Hg4Se3S in Amm2 (at 3 GPa) was studied in MACE-MPA-0 (machine-learned potential) (remark: without LO-TO splitting), where its highest-frequency Γ mode without LO–TO splitting equals 241 cm^-1.
Within HSEsol, PTe in I4/mmm, tetragonal is found to have a computed band-gap energy of 0.00 eV.
Within DFT-PBEsol, NaBaAs in P-6m2, hexagonal (remark: doubtful: the gap is so narrow that the bands may be crossed or inverted) is found to have a computed band-gap energy of 0.03 eV.
AgAuCdGeTe4 in I-4, tetragonal was studied in HISS, where its CBM effective mass equals 0.07 mₑ.
Sr2ScAuO6 in Fm-3m, cubic was studied in DFT-r2SCAN, where its formation enthalpy equals -2.31 eV per atom.
V3Se in Pm-3n (on the lattice of Nb3Se) was studied in DFT-HSE06 (remark: without LO-TO splitting), where its highest-frequency Γ mode without LO–TO splitting equals 134 cm^-1.
Within DFT-HSE06, Cu2PdZn3 in P4/mmm, tetragonal is found to have a formation enthalpy of -0.31 eV per atom.
3R-WS2 in R3m (+1.2% uniaxial strain along [1-100]) was studied in r2SCAN+D3(BJ), where its V/N equals 18.1 A^3/atom. When unstrained WS2 (R3m) is measured, the volume is 17.74 Å³/atom (diffraction).
CaMgVI6 in P312, trigonal (+1% biaxial strain parallel to (0001)) was studied in r2SCAN+D3(BJ), where its max. atomic spin moment ms equals 2.796 μB, its ΔE vs. the undeformed cell equals 1.191 meV per atom and its half-trace of the in-plane stress tensor (compression negative) equals 0.522 GPa.
NaAuPbTe2 in P2/c, monoclinic was studied in DFT-PBEsol, where its static εr equals 21.6.
Within DFT-PBEsol, TaTiPd2 in P4mm, tetragonal is found to have a C13 of 162.8 GPa, a C33 of 244.8 GPa, a C44 of 111.9 GPa, a Voigt-Reuss-Hill Poisson ratio ν_VRH of 0.334, a longitudinal wave velocity of the polycrystalline aggregate of 4.976 km s⁻¹ and a vt (polycrystal) of 2.487 km s⁻¹.
Within optB88-vdW, HfTa3Pd2Si4 in Cm, monoclinic (remark: doubtful: it includes the strain energy of another functional's geometry) is found to have a mixing energy relative to Hf2PdSi2 and Ta2PdSi2 in the Immm structure of -10.97 meV per atom.
Within r2SCAN+D4, ordered Ba0.25Sr0.75HN in Imm2, orthorhombic (remark: without LO-TO splitting) is found to have a highest-frequency Γ mode without LO–TO splitting of 3278 cm^-1.
AgBSe2 in C2/m was studied in r2SCAN+D3(BJ), where its V/N equals 19.9 A^3/atom.
orthorhombic WP2 (under +2.25% shear between [010] and [100]) was studied in DFT-PBEsol, where its intrinsic resistivity at 300 K equals 36.2 μΩ·cm.
SrCaPt2Ga in Imm2, orthorhombic (-0.5% biaxial strain parallel to (010)) was studied in DFT-r2SCAN, where its V/N equals 22.3 A^3/atom.
V2S5 in P21/m, monoclinic was studied in PBE0, where its computed smallest direct gap equals 1.032 eV.
Within PET-OMAD-S (machine-learned potential), Pb2BiI in R-3m, rhombohedral is found to have a G_VRH of 11.50 GPa, a VRH Young's modulus of 30.61 GPa, a C11 of 48.69 GPa, a C12 of 20.21 GPa, a C13 of 25.60 GPa and a C33 of 33.46 GPa.
TaRuAs in F-43m, cubic ((111) in-plane biaxial strain of +3%, no out-of-plane cell relaxation) was studied in PET-OMat-S (machine-learned potential), where its ΔE vs. the undeformed cell equals 36.08 meV per atom and its half-trace of the in-plane stress tensor (compression negative) equals 10.07 GPa.
TaRu in Cmmm, orthorhombic was studied in DFT-r2SCAN, where its V/N equals 15.7 A^3/atom. In experiments on TaRu (P4/mmm), the volume is 15.79 Å³/atom (diffraction).
V2AlC MAX phase in P63/mmc, hexagonal (ε_[1-100] = +4.5%, uniaxial) was studied in DFT-HSE06, where its computed band-gap energy equals 0.00 eV. As measured, unstrained V2AlC (MAX phase, P63/mmc) has a band gap of 0 eV (a metal, no gap).
BaCdOPo in P63mc, hexagonal (+1.5% biaxial strain parallel to (10-10)) was studied in DFT-PBEsol, where its softest optical mode frequency at q = 0 (negative if unstable) equals 26.13 cm^-1.
Mg2Cd3SeTe4 in R3m (+1.6% biaxial strain in the (10-10) plane) was studied in PET-MAD-S 1.6 (machine-learned potential), where its V/N equals 33.8 A^3/atom.
Within HISS+SOC, ZrCu5 in P6/mmm is found to have a D(E) averaged from about 0.2 eV below to about 0.2 eV above EF of 0.593 states/eV per atom.